formula  space group  case  method  remark  result  experiment
Ag3InO8P2  C2/m  -1.5% isotropic strain within the (001) plane  DSH  -  theoretical smallest direct gap 4.751 eV  -
fcc Ar  Fm-3m  -  HSE12+SOC  -  theoretical smallest direct gap 10.62 eV; median energy of the optical transitions 17.00 eV  band gap 14.15 eV (fcc)
Mg4SeTe4Zn  Cm  -  HSE  -  theoretical smallest direct gap 2.865 eV  -
C5H5I3GaN  P21/c  -  r2SCAN+D3(BJ)  -  theoretical smallest direct gap 3.209 eV  -
Se2Si  P-3m1  -  MGGAC  -  theoretical smallest direct gap 1.937 eV  -
PbHfSe3  Amm2  -  HSE  -  theoretical smallest direct gap 1.645 eV; median energy of the optical transitions 4.010 eV  -
Cd4ZnSTeSe3  C2  -  M11  -  theoretical smallest direct gap 6.474 eV  -
TiSn2PtS8 (titanium tin platinum sulfide)  Cm  external pressure of 1 GPa  HSE  -  theoretical smallest direct gap 1.058 eV  -
CaTiH6 (calcium titanium hydride)  R-3m  -  HSE  -  theoretical smallest direct gap 1.089 eV  -
LaLuSc2Se6 (lanthanum lutetium scandium selenide)  P3m1  -1.5% [1-100] uniaxial strain  rev-vdW-DF2  -  theoretical smallest direct gap 1.083 eV  -
AlN (aluminum nitride)  Fm-3m  -3% [110] uniaxial strain  HSE  -  theoretical smallest direct gap 7.487 eV; hole mass (harmonic mean over directions) 0.557 m_e; energy relative to the unstrained cell 14.71 meV/atom; uniaxial stress, positive in tension -19.65 GPa  AlN (F-43m): smallest direct gap 5.93 eV (film, spectroscopic ellipsometry)
Ba2MgSe2F2  P-4m2  on the lattice of Ba2CdSe2F2  HSE  -  theoretical smallest direct gap 3.517 eV  -
H14O5Sn6  C2  external pressure of 3 GPa  vdW-DF3-opt1  -  theoretical smallest direct gap 1.394 eV  -
CaGe4O9  C2  -0.5% isotropic strain within the (010) plane  HSE  -  theoretical smallest direct gap 5.168 eV  -
C6H2F4O2  P21/c  external pressure of 0.5 GPa  mBEEF  -  theoretical smallest direct gap 3.498 eV  -
orthorhombic BaO3Ti  -  shear strain of +5.4% between the [001] and [010] directions  TASK  -  theoretical smallest direct gap 3.418 eV  unstrained BaO3Ti (tetragonal, P4mm): smallest direct gap 3.05 eV (single crystal, 298 K, from k^2 extrapolation, optical absorption edge)
SrPtBr6 (strontium platinum bromide)  R-3  cell parameters taken from SrNiBr6  GGA-PBEsol  -  theoretical smallest direct gap 1.330 eV  -
NaCl3 (sodium chloride)  R-3m  -  DFT-LDA  -  theoretical smallest direct gap 2.333 eV  -
C2H6Zn  P21/c  at 4 GPa  HSE12s  -  theoretical smallest direct gap 5.689 eV  -
AsPPb2Rb2  R3m  cell parameters taken from Cs2Pb2AsP  GGA-PBEsol  -  theoretical smallest direct gap 0.701 eV  -
AlBaFO4Sr2  I4/mcm  -0.8% isotropic strain within the (110) plane  DD-PBE0  -  theoretical smallest direct gap 7.460 eV  -
FHOSr  P63mc  -  mBEEF  -  theoretical smallest direct gap 5.728 eV  -
Bi2Ge2Te5  Cm  -  GLLB-SC  -  theoretical smallest direct gap 0.768 eV  -
wurtzite GaAs  P63mc  -3% biaxial strain in the (11-20) plane  HSE  -  theoretical smallest direct gap 1.124 eV; hole mass (harmonic mean over directions) 0.190 m_e; energy relative to the unstrained cell 21.79 meV/atom; mean in-plane stress, positive in tension -5.140 GPa  unstrained GaAs (F-43m): band gap 1.43 eV (bulk); unstrained GaAs (zincblende, F-43m): hole mass 0.45 m_e
CO  Pnma  external pressure of 0.5 GPa  mBJ  -  theoretical smallest direct gap 7.975 eV  -
La2TaNbO8 (lanthanum tantalum niobium oxide)  C2  +1.6% isotropic strain within the (100) plane  PBE0  -  theoretical smallest direct gap 6.435 eV  -
Zr3PtS8 (zirconium platinum sulfide)  P-3m1  -  DFT-LDA  -  theoretical smallest direct gap 1.150 eV  -
AsPTe3  C2/m  -  rVV10  doubtful: the gap is so narrow that the bands may be crossed or inverted  theoretical smallest direct gap 0.049 eV  -
SnGa4Te7  Pc  -  TASK  -  theoretical smallest direct gap 1.875 eV  -
SSe2  P21  -1.2% isotropic strain within the (001) plane  DD-PBE0  -  theoretical smallest direct gap 2.548 eV  -
CH3N3O2Se  P-1  -  HISS  -  theoretical smallest direct gap 5.890 eV  -
ordered Zn0.25Cd0.75S  Pm  -  HSE  -  theoretical smallest direct gap 2.363 eV; median energy of the optical transitions 7.270 eV  -